Calculated properties

Within PET-OMat-S (machine-learned potential), CoRh3Sb8 [P1] is found to have a volume of 22.0 Å^3/atom.

Within MACE-MPA-0 (machine-learned potential), Ti3Ru3Ir2PtSn3 [Imm2] is found to have a volume of 15.8 Å^3/atom.

Within DFT-PBEsol, Co3Cu [P-6m2] is found to have a volume of 10.6 Å^3/atom.

Within hybrid DFT (HSE06), BaSrFe2Rh2P4 [C222] is found to have a volume of 18.0 Å^3/atom.

When VIr3 (Pm-3m) is measured, the volume is 13.83 Å³/atom (diffraction). VIr3 [Pm-3m] was studied in DFT-PBEsol, where its volume equals 13.7 Å^3/atom.

Within DFT-PBEsol, Hf4C2AsTe [P-6m2] is found to have a volume of 16.2 Å^3/atom.

Within PET-MAD-S 1.6 (machine-learned potential), FrLiPo [P4/nmm] is found to have a volume of 39.3 Å^3/atom.

Sc2TeS [R3m] was studied in PET-OMAD-S (machine-learned potential), where its volume equals 20.4 Å^3/atom.

Ga3As2Sb [Cmc21] was studied in DFT-PBEsol, where its volume equals 24.5 Å^3/atom.

V4NiRh3 [Amm2] was studied in DFT-PBEsol, where its volume equals 12.8 Å^3/atom.

Within DFT-PBEsol, Sr6S5Se [C2/m] is found to have a volume of 27.2 Å^3/atom.

Within DFT (r2SCAN), B2NP [R3m] is found to have a volume of 8.8 Å^3/atom.

Co2NiAl [I-4m2] was studied in DFT-PBEsol, where its volume equals 10.9 Å^3/atom.

Ti2AgAl3 [P3m1] was studied in DFT-PBEsol, where its volume equals 16.4 Å^3/atom.

Within MACE-MPA-0+D3(BJ) (machine-learned potential), Ag2SeS3Ta2O14 [Pm] is found to have a volume of 14.4 Å^3/atom.

Experiment gives ZrNi2 (Fd-3m) a volume of 13.84 Å³/atom (diffraction). Within mBEEF, C15 ZrNi2 is found to have a volume of 13.6 Å^3/atom.

Mn2Fe3Co2 [C2/m] was studied in DFT (r2SCAN), where its volume equals 12.3 Å^3/atom.

Within DFT (r2SCAN), Cd4ZnS4Te [Imm2] is found to have a volume of 25.8 Å^3/atom.

Ba2Zr3O8 [C2/m] was studied in DFT-PBEsol, where its volume equals 16.3 Å^3/atom.

Zn3SiGe2C3S3 [P31m] was studied in DFT-PBEsol, where its volume equals 14.6 Å^3/atom.

Within DFT-PBEsol, YScGe2 [Pmc21] is found to have a volume of 20.4 Å^3/atom.

HfPd5In4 [P4/mmm] was studied in PET-OMat-S (machine-learned potential), where its volume equals 18.3 Å^3/atom.

When KAu3Sn3 (Pmmn) is measured, the volume is 23.64 Å³/atom (293 K, diffraction). KAu3Sn3 [Pmmn] was studied in PET-OMAD-S (machine-learned potential), where its volume equals 23.6 Å^3/atom.

Within DFT (r2SCAN), CaPd4Sn2 [I4/mcm] is found to have a volume of 19.6 Å^3/atom.